Calculated properties

Within DFT-r2SCAN, HfRuPt2 in P4/mmm is found to have a bulk modulus of 256 GPa.
Hg4CdAs2I4 in P21 was studied in r2SCAN+rVV10, where its bulk modulus equals 28 GPa.
Within DFT-r2SCAN, La4CoNi3 in Pmm2 is found to have a bulk modulus of 50 GPa.
Mn-cordierite (Mn2Al4Si5O18) was studied in r2SCAN+U, where its bulk modulus equals 135 GPa.
Within DFT-r2SCAN, FeIr2Pt in I-4m2 is found to have a bulk modulus of 289 GPa.
InSnSbSe in R3m was studied in r2SCAN+rVV10, where its bulk modulus equals 34 GPa.
Within DFT-r2SCAN, CaLaIrZn in Amm2 is found to have a bulk modulus of 60 GPa.
Within DFT-r2SCAN, CuNi2S4 in Fd-3m is found to have a bulk modulus of 110 GPa.
Y12Ni6Au in Im-3 was studied in DFT-r2SCAN, where its bulk modulus equals 58 GPa.
Sr2Ag6Sn in P-3m1 was studied in DFT-r2SCAN, where its bulk modulus equals 58 GPa.
Ta6Cr5Al in Immm was studied in DFT-r2SCAN, where its bulk modulus equals 207 GPa.
Sr5Au2O8 in I4/mmm was studied in DFT-r2SCAN, where its bulk modulus equals 102 GPa.
Within r2SCAN+rVV10, Cd2Ge2As3P in C2 is found to have a bulk modulus of 67 GPa.
Within DFT-r2SCAN, magnesium tantalate (MgTa2O6) in Pbcn is found to have a bulk modulus of 156 GPa. Experiment gives MgTa2O6 (P42/mnm) a bulk modulus of 205.8 GPa (powder, high-pressure synchrotron X-ray diffraction).
Within DFT-r2SCAN, potassium hexahydroxoplumbate(IV) (K2Pb(OH)6) in R-3 is found to have a bulk modulus of 38 GPa.
Within DFT-r2SCAN, L11 PdAg in R-3m is found to have a bulk modulus of 142 GPa.
Hf4C2BiSe in P-6m2 was studied in DFT-r2SCAN, where its bulk modulus equals 150 GPa.
Hf2ZrIr9 in P4/mmm was studied in DFT-r2SCAN, where its bulk modulus equals 297 GPa.
FeSb2F12 in P-1 was studied in r2SCAN+U+rVV10, where its bulk modulus equals 27 GPa.
OsAl in Pm-3m was studied in DFT-r2SCAN, where its bulk modulus equals 257 GPa.
Within DFT-r2SCAN, NiSc6Se5 in C2/m is found to have a bulk modulus of 72 GPa.
Y3Mg3Pd2Pt in P-62m was studied in DFT-r2SCAN, where its bulk modulus equals 80 GPa.
Within DFT-r2SCAN, NaCl-type americium phosphide is found to have a bulk modulus of 70 GPa.
Within r2SCAN+rVV10, In4SbSe3 in I4/mmm is found to have a bulk modulus of 61 GPa.
Within r2SCAN+rVV10, SnH6C2OSF2 in P-1 is found to have a bulk modulus of 13 GPa.
Mg2HfPt9 in P4/mmm was studied in DFT-r2SCAN, where its bulk modulus equals 219 GPa.
Within DFT-r2SCAN, Sr2Hf7O16 in R-3 is found to have a bulk modulus of 197 GPa.
NaP5 in Pnma was studied in DFT-r2SCAN, where its bulk modulus equals 40 GPa.
YAl6 in P4/nbm was studied in DFT-r2SCAN, where its bulk modulus equals 76 GPa.
Mg2SnS in R-3m was studied in DFT-r2SCAN, where its bulk modulus equals 61 GPa.
Sc6PdP2S3 in C2/m was studied in DFT-r2SCAN, where its bulk modulus equals 100 GPa.
ScHfSi2 in Amm2 was studied in DFT-r2SCAN, where its bulk modulus equals 132 GPa.